Computed values

[DFT-HSE06] AlCoNiCu [Pmmm] (remark: doubtful): volume = 12.0 Å³ per atom
[DFT-r2SCAN] Cs2P2MnSe6 [P21/c], As_Se defect (site 2 of 3), 4.17% As doping: total spin magnetic moment of the cell = 19 Bohr magnetons, max. atomic spin moment m_s = 4.545 Bohr magnetons
[DFT-r2SCAN] MgScPt(001) slab [Pnma], t_film = 16.5 Å: surface energy per unit area = 1.32 J/m^2
[DFT-PBEsol] Au2Ag4InSn3 [Amm2]: average DOS within approximately ±0.4 eV of the Fermi level = 0.359 states/eV per atom, Γ-point frequency of the computational cell's topmost phonon branch = 153.2 cm^-1
[WC] ZrSe2I2, P substituting for Se (site 1 of 2) in a sheet, 1 in 12 (remark: doubtful): electron affinity (EA) = 4.99 eV
[DFT-r2SCAN] PdAu2Sn6 [C2/m]: ΔE_f = -0.08 eV per atom
[PET-MAD-S 1.6+D3(BJ) (machine-learned potential)] perite PbBiO2Cl: volume = 19.3 Å³ per atom [experiment: volume = 19.49 Å³/atom (diffraction)]
[r2SCAN+SOC] Zr2WGe2 [P4/mbm], Ta_Zr defect, substitution level 1/12: average DOS within approximately ±0.4 eV of the Fermi level = 0.330 states/eV per atom
[PET-OMAD-S (machine-learned potential)] MgY5Sc4 [P4/mmm]: volume = 27.0 Å³ per atom
[r2SCAN+SOC] Sc3Pd2Zn(110) slab [P4/mmm], t_film = 7.0 Å: E_vac − E_F = 3.65 eV
[DFT-HSE06] NbVGe2Sb2 [P4mm], neutral V-on-Nb antisite, 24-atom cell: average DOS within approximately ±0.4 eV of the Fermi level = 0.195 states/eV per atom
[DFT-r2SCAN] FeGa2Al6 [P-62m]: average DOS within approximately ±0.2 eV of the Fermi level = 0.259 states/eV per atom, spin polarisation in the vicinity of the Fermi level = 3.67 %, max. atomic spin moment m_s = 0.788 Bohr magnetons
[DFT-r2SCAN] BaMg3La2 [P4/mmm]: ΔE_f = -0.09 eV per atom
[DFT-r2SCAN] TaCo2 [Fd-3m], W_Ta defect, substitution level 1/8: average DOS within approximately ±0.4 eV of the Fermi level = 0.984 states/eV per atom, spin polarisation in the vicinity of the Fermi level = -2.52 %, max. atomic spin moment m_s = 1.564 Bohr magnetons
[MACE-MPA-0 (machine-learned potential)] Zr3TaN4 [R-3m], V_Zr^{0} defect (site 1 of 2), relative to the pure elements, supercell of 32 atoms: formation energy = 2.93 eV
[DFT-HSE06] brownmillerite Sr2In2O5 [Ima2], Al substituting for In (6-fold site), 1 in 8 (remark: doubtful: it includes the strain energy of another functional's geometry): substitution energy = -3.44 eV